K2UTe3 (C2/m): calculated and measured properties

Volume
- expt.: 37.38 Å³/atom (diffraction)
- calculated, PBE: 38.85 Å³/atom
- calculated, r2SCAN+rVV10: 37.33 Å³/atom